* CrCl3 in C2/m: DFT-HSE06 spin contribution to the Cr magnetic moment 2.77 μ_B; vs lab value: CrCl3 (hexagonal): ordered moment 2.7 μB (for Cr, neutron diffraction)
* YCrO4 in I41/amd: RPBE spin contribution to the Cr magnetic moment 0.76 μ_B
* CdCr2S4 thiospinel: MS2 spin contribution to the Cr magnetic moment 2.70 μ_B; vs lab value: ordered moment 3 μB (normal cubic spinel, single crystal, for Cr, 2 K, SQUID magnetometry)
* PdCrO2 in R-3m, no. 166: DFT-r2SCAN spin contribution to the Cr magnetic moment 2.34 μ_B; vs lab value: ordered moment 2.2 μB (delafossite, single crystal, for Cr, 2 K, single-crystal neutron diffraction)